[r²SCAN] orthorhombic Ta-Pt compound TaPt (Cmcm, #63): volume per atom = 17 Å^3/atom
[EAM (force field)] Fe7Co (R-3m): volume per atom = 12 Å^3/atom
[GGA-PBEsol] 15R-zinc monosulfide: volume per atom = 19 Å^3/atom; vs experiment: volume 19.85 Å³/atom (15-layer polytype, diffraction)
[r²SCAN] trigonal magnesium zinc fluoride MgZn2F6 (P-31m, #162), at 4 gigapascals: volume per atom = 11 Å^3/atom